When orthorhombic CdEu2P2 [#36] is calculated with r2SCAN+rVV10, the magnetic polarization J is 1.32 T and the spin polarization at the Fermi level is 100 %.

When triclinic NbAm3O7 [#2] is calculated with DFT (r2SCAN), the magnetic polarization J is 1.34 T.

We ran r2SCAN+rVV10 on monoclinic plutonium(IV) bromide (PuBr4) [#15] and found that its magnetic polarization J is 0.27 T.

When orthorhombic PuNaO3 [#62] is calculated with r2SCAN+U, the magnetic polarization J is 0.51 T.

When cubic Bi3Yb4 [#220] is calculated with r2SCAN+rVV10, the magnetic polarization J is 0.048 T and the spin polarization at the Fermi level is -94 %.

When ScTiCo2 [P4/mmm] is calculated with DFT (r2SCAN), the magnetic polarization J is 0.22 T and the spin polarization at the Fermi level is 62 %.

When CuCo5Te8 [F-43m] is calculated with DFT (r2SCAN), the magnetic polarization J is 0.076 T and the spin polarization at the Fermi level is 40 %.

We ran DFT (r2SCAN) on hexagonal Fe12La2Si7 [#174] and found that its magnetic polarization J is 1.06 T and its spin polarization at the Fermi level is -17 %.

We ran r2SCAN+U on orthorhombic PuCs4Br6 [#64] and found that its magnetic polarization J is 0.14 T.

When monoclinic Ag2La4S [#12] is calculated with DFT (r2SCAN), the magnetic polarization J is 0.019 T and the spin polarization at the Fermi level is -14 %.

When tetragonal Rh2FeV [#123] is calculated with DFT (r2SCAN), the magnetic polarization J is 0.52 T and the spin polarization at the Fermi level is -57 %.

When rhombohedral VMn3Se8 [#166] is calculated with r2SCAN+rVV10, the magnetic polarization J is 0.46 T and the spin polarization at the Fermi level is 74 %.

We ran DFT (r2SCAN) on Y4CuAl [C2/c] and found that its magnetic polarization J is 0.10 T and its spin polarization at the Fermi level is 23 %.

We ran r2SCAN+U on cubic TaNiBa2O6 [#225] and found that its magnetic polarization J is 0.089 T and its spin polarization at the Fermi level is 100 %.

When monoclinic Zn13Fe [#12] is calculated with DFT (r2SCAN), the magnetic polarization J is 0.087 T and the spin polarization at the Fermi level is -6 %.

When rhombohedral GaPt3O8 [#166] is calculated with r2SCAN+rVV10, the magnetic polarization J is 0.084 T and the spin polarization at the Fermi level is -99 %.

We ran DFT (r2SCAN) on trigonal MoAm2Ra3O9 [#164] and found that its magnetic polarization J is 0.56 T and its spin polarization at the Fermi level is 100 %.

We ran DFT (r2SCAN) on BaNiNpS3 [Cmcm] and found that its magnetic polarization J is 0.26 T.

We ran r2SCAN+rVV10 on orthorhombic BiSr4SbN [#63] and found that its magnetic polarization J is 0.011 T and its spin polarization at the Fermi level is -18 %.

We ran DFT (r2SCAN) on double perovskite ReCaSr2O6 and found that its magnetic polarization J is 0.085 T and its spin polarization at the Fermi level is 100 %.

When antiperovskite RhFe3N is calculated with DFT (r2SCAN), the magnetic polarization J is 1.98 T and the spin polarization at the Fermi level is -78 %. Experiment gives RhFe3N (Pm-3m) a net moment of 1.66 μB/atom (from the saturation magnetisation).

When Sc4PdC2 [Cmcm] is calculated with DFT (r2SCAN), the magnetic polarization J is 0.15 T and the spin polarization at the Fermi level is 50 %.

When triclinic Np3U2O10 [#2] is calculated with r2SCAN+U, the magnetic polarization J is 0.75 T.

We ran r2SCAN+U on orthorhombic CrNiZnO4 [#74] and found that its magnetic polarization J is 0.66 T and its spin polarization at the Fermi level is 100 %.

When Ni3Pt7Cu2 [Fmmm] is calculated with DFT (r2SCAN), the magnetic polarization J is 0.31 T and the spin polarization at the Fermi level is -35 %.

We ran r2SCAN+U on cubic PaNiRa2O6 [#225] and found that its magnetic polarization J is 0.077 T and its spin polarization at the Fermi level is 100 %.

When monoclinic NpSc2Ca3N6 [#12] is calculated with DFT (r2SCAN), the magnetic polarization J is 0.073 T.

When cubic MnV6Si [#200] is calculated with DFT (r2SCAN), the magnetic polarization J is 0.012 T and the spin polarization at the Fermi level is -3 %.

When cubic Mn4ZnSe8 [#216] is calculated with DFT (r2SCAN), the magnetic polarization J is 0.57 T and the spin polarization at the Fermi level is 100 %.

When MgNiPt2 [P4/mmm] is calculated with DFT (r2SCAN), the magnetic polarization J is 0.25 T and the spin polarization at the Fermi level is -46 %.

We ran DFT (r2SCAN) on hexagonal CoFe3Sc2 [#194] and found that its magnetic polarization J is 0.92 T and its spin polarization at the Fermi level is -7 %.

We ran r2SCAN+U on FePaV2O8 [Cm] and found that its magnetic polarization J is 0.21 T.